Simulation summary

## bismuth oxyfluoride (BiOF) [P6₃mc]
r²SCAN results
density: 9.58 g/cm^3
E_hull (compound itself excluded from the hull): 124 meV/atom
lab value: BiOF (E0_1 type, P4/nmm): density 9.1 g/cm³

## Bi₂CdSe₄ [C2/m]
G0W0 with spin-orbit coupling results
computed bandgap energy: 1.20 eV

## CrF₆MnNa [R3]
PBE results
E_form: -2.58 eV/atom

## H₈Mg₂Y₅ [I4/mmm]
r²SCAN results
density: 3.78 g/cm^3
E_hull (compound itself excluded from the hull): 7 meV/atom
atomization energy per atom: 3.50 eV/atom
total density of states (TDOS) at E_F: 0.25 per eV per atom

## sodalite-type tetracalcium trialuminate
r²SCAN results
volume per atom: 14.8 Å^3/atom
lab value: volume 15.12 Å³/atom (diffraction)

## RbSe₆Sn₂Tl [P1]
r²SCAN results
density: 5.03 g/cm^3
E_hull (compound itself excluded from the hull): 8 meV/atom
atomization energy per atom: 3.05 eV/atom

## Cu₂P₂Si [I-42d]
HSEsol results
computed bandgap energy: 0.00 eV

## MnMo₂O₇ [Pnnm]
r2SCAN+U results
density: 2.92 g/cm^3
E_hull (compound itself excluded from the hull): 37 meV/atom

## KPZn [P6₃/mmc]
r²SCAN results
computed bandgap energy: 1.33 eV

## GeMn₂P [P-6m2]
r²SCAN results
E_form: -0.36 eV/atom

## DyPt₂Si [Pnma]
PBE results
E_form: -1.17 eV/atom

## BrIOTa [C2/m]
HSE06 results
computed lowest direct bandgap: 2.10 eV

## MnNbO₄ [I4₁md]
r2SCAN+U results
magnetic moment per atom: 0.67 μB per atom

## Be2SiO4 [Pnnm]
r²SCAN results
bulk modulus: 249 GPa
lab value: Be2SiO4 (phenacite, R-3): bulk modulus 212.8 GPa (single crystal, 298 K, adiabatic)

## Fe₂O₆S [R3m]
r2SCAN+U results
magnetic moment per atom: 0.00 μB per atom

## IrRu₃Si₂ [P4/mmm]
PBE results
modulus of elasticity in shear: 144 GPa
E-modulus: 368 GPa

## O3-sodium chromite
r2SCAN+rVV10 results
volume per atom: 10.0 Å^3/atom

## ScFeP [Pnma]
r²SCAN results
largest local moment: 2.44 μ_B
saturation magnetization: 0.54 T
absolute value of the spin polarization at E_F: 69 %
E(lowest non-FM order) − E(FM): 48 meV per magnetic atom

## BrCa₂FeO₃ [P4/nmm]
r2SCAN+U results
magnetic moment per atom: 0.00 μB per atom

## La₂N₃U [Immm]
r²SCAN results
modulus of elasticity in shear: 72.4 GPa
E-modulus: 183 GPa

## Cs₂F₄Sr [Pbam]
r²SCAN results
E_form: -3.41 eV/atom

## AgCuSe₄V₂ [I-4]
r2SCAN+rVV10 results
E_form: -0.53 eV/atom

## Br₄La₄O₄Te₃ [P2]
r2SCAN+rVV10 results
modulus of elasticity in shear: 15 GPa
E-modulus: 38 GPa

## Ag₄Hf₃Sn₄ [P-43m]
r²SCAN results
magnetic moment per atom: 0.00 μB per atom

## Br₂Cl₇Fe₂K₃ [C2]
r2SCAN+U+rVV10 results
E_form: -1.51 eV/atom

## Al₅NiTb₃ [P-62m]
r²SCAN results
E_form: -0.53 eV/atom

## AlVO3 [R-3]
HSE06 results
computed lowest direct bandgap: 2.52 eV

## Ag₅O₁₂Re₃ [P1], spin-restricted
r²SCAN results
density: 5.70 g/cm^3
atomization energy per atom: 4.75 eV/atom

## BiGeLa [Cmcm]
r²SCAN results
density: 8.09 g/cm^3
E_hull (compound itself excluded from the hull): 53 meV/atom
atomization energy per atom: 4.19 eV/atom
total density of states (TDOS) at E_F: 0.29 per eV per atom

## Y3NiPd2Tl3 [P-62m]
r²SCAN results
E_form: -0.62 eV/atom

## HfK₂O₉Zr₃ [R3m]
r²SCAN results
magnetic moment per atom: 0.00 μB per atom

## CaFe₂O₅Pd [P4/mbm]
r²SCAN results
magnetic moment per atom: 0.00 μB per atom